First-principles data

PBE+D3 gives LuAl3O6 (R3, No. 146) (+0.75% biaxial strain in the (11-20) plane) (remark: doubtful) a hole eff. mass (directional harmonic avg.) of 2.343 m_e. PBEsol+D3(BJ) predicts that Ga8Te2Se3S3 (Cm) has a hole eff. mass (directional harmonic avg.) of 0.342 m_e. GFN1-xTB (tight binding) predicts that CaTi2O5 (Pmmn, No. 59) (at 5 GPa) (remark: doubtful: it relaxed to a cell whose proportions differ from the given one's by over 8%) has a hole eff. mass (directional harmonic avg.) of 1.968 m_e. r²SCAN gives CsTlCl3 (Fm-3m, No. 225) a hole eff. mass (directional harmonic avg.) of 0.610 m_e. GGA-PBEsol gives In2GaAlO6 (Cm, No. 8) (remark: doubtful) a hole eff. mass (directional harmonic avg.) of 0.770 m_e. GLLB-SC gives Cd4HgZnS6 (Cm, No. 8) (at 4 GPa) a hole eff. mass (directional harmonic avg.) of 0.360 m_e. In experiments on NiI2 (R-3m), the ordered moment is 1.6 μB (for Ni, 4.2 K, neutron diffraction). r²SCAN gives CdCl2-type NiI2 (R-3m) (remark: not the ground state) a hole eff. mass (directional harmonic avg.) of 0.829 m_e and a largest on-site spin moment of 1.373 μB. DFT-LDA gives Cd2VAsO7 (C2/m) (+5.4% shear strain between [100] and [010]) (remark: doubtful: the k-points may have missed a band edge, or a crossing of bands) a hole eff. mass (directional harmonic avg.) of 1.993 m_e.